Nb12O29 (C2/m): theory against experiment

Volume
- expt.: 13.96 Å³/atom (diffraction)
- calculated, SevenNet-l3i5 (machine-learned potential): 14.7 Å³/atom
- calculated, DFT (r2SCAN): 14.07 Å³/atom
- calculated, r2SCANh: 13.97 Å³/atom
- calculated, DFT (PBEsol): 13.93 Å³/atom
- calculated, hybrid DFT (HSE06): 13.94 Å³/atom